Calculated properties

PET-OMAD-S (machine-learned potential) predicts that YSc3AlN5 in Cm has a V/N of 11 Å³/atom.
PBEsol gives Mg₃SSeTe in P3m1, #156 a C13 of 31.62 GPa, a C33 of 73.50 GPa, a C44 of 10.92 GPa, a Poisson's ratio (Hill) of 0.361, a longitudinal sound speed in the polycrystalline material of 4.464 km s⁻¹ and an aggregate shear-wave velocity V_S of 2.081 km s⁻¹.
PBEsol gives AuTe2Cl in Cmcm (at 2 GPa) (remark: doubtful) an electronic DOS in a window of about ±0.2 eV centered on the Fermi energy of 0.086 states/eV per atom.
PET-OMat-S (machine-learned potential) gives sodium tetraselenophosphate in I-43m, #217 (at the lattice parameters of Na₃SbSe₄) a wavenumber of the lowest-lying optical phonon at the Brillouin zone centre (negative if imaginary) of 48.90 1/cm.
PBE+D3(BJ) gives tin monoxide in Pmn2₁, #31 (biaxially strained by +0.5% in the (010) plane) a V/N of 19 Å³/atom. In experiments on unstrained SnO (P4/nmm), the volume is 17.48 Å³/atom (diffraction).
rev-vdW-DF2 gives W₃Ag in P2/m, #10 (under 5 GPa) an electronic DOS in a window of about ±0.2 eV centered on the Fermi energy of 0.632 states/eV per atom.
PBEsol predicts that Mn₂OSe in P-4m2, #115 (biaxially strained by +1% in the (001) plane) has a lattice parameter a of 3.687 Å, a c lattice constant of 4.643 Å, a density ρ of 5.389 g/cm^3, a ⟨d_NN⟩ of 2.089 Å, a minimum first-shell distance around Se of 2.480 Å and a longest Se–X distance (X = first-shell neighbor) of 2.480 Å.
HSE06@PBE gives phosphorus trichloride in R-3, #148 (under 1 GPa) a calculated smallest direct gap of 5.011 eV.
r2SCAN+rVV10 predicts that magnesium oxide in P4/nmm, #129 has a formation energy per atom of -2.5 eV per atom. Measurements on MgO (Fm-3m) find a formation enthalpy of -601.2 kJ/mol, or -3.1157 eV/atom (from enthalpy of combustion of the metal).
SevenNet-l3i5 (machine-learned potential) predicts that CoCuAl2 in P4/mmm (remark: doubtful: it relaxed to a cell whose proportions differ from the given one's by over 8%) has a formation energy per atom of -0.5 eV per atom.
PET-MAD-S 1.6 (machine-learned potential) gives SrCa₃Zn₂P₄ in Amm2, #38 a formation energy per atom of -1.0 eV per atom.
PBE+D3(BJ) gives ordered SnS₁.₂₅Se₀.₇₅ in Cm, #8 (-1.5% uniaxial strain parallel to [010]) a lattice parameter a of 24.52 Å, a b-axis lattice constant of 3.678 Å, a c lattice constant of 6.482 Å, a density ρ of 5.132 g/cm^3, a ⟨d_NN⟩ of 2.614 Å and a minimum first-shell distance around Sn of 2.585 Å.
PBE predicts that In₂CoNiBi₂ in R3m, #160 (+2.25% uniaxial strain parallel to [0001]) has an electronic DOS in a window of about ±0.2 eV centered on the Fermi energy of 0.696 states/eV per atom.
r2SCAN predicts that VCoNiSi₃ in R3m, #160 (+3.6% uniaxial strain parallel to [0001]) has a lattice parameter a of 3.750 Å, a c lattice constant of 38.98 Å, a density ρ of 5.305 g/cm^3, a ⟨d_NN⟩ of 2.322 Å, a minimum first-shell distance around V of 2.304 Å and a longest V–X distance (X = first-shell neighbor) of 2.707 Å.
MACE-MPA-0 (machine-learned potential) gives MoSn₂ in I4/mmm, #139 a formation energy per atom of 0.2 eV per atom.
PBE+D3(BJ) predicts that Zr2SeTe3 in P3m1 has a wavenumber of the lowest-lying optical phonon at the Brillouin zone centre (negative if imaginary) of 18.68 1/cm.